DFT (PBEsol) run on Mg2Zn4Se4STe (P1) (remark: without LO-TO splitting) finished: top optical phonon = 336 cm⁻¹
BEEF-vdW run on rhombohedral elemental bismuth (R-3m), +1.5% [1-100] uniaxial strain finished: volume = 39 Å³ per atom [observed: unstrained Bi (R-3m): volume = 35.38 Å³/atom (diffraction)]
DFT (PBEsol) run on PdCaF6 (R-3) finished: volume = 15 Å³ per atom [observed: volume = 14.18 Å³/atom (diffraction)]
rev-vdW-DF2 run on NbWSe2Te2 (P3m1) (remark: without LO-TO splitting) finished: top optical phonon = 281 cm⁻¹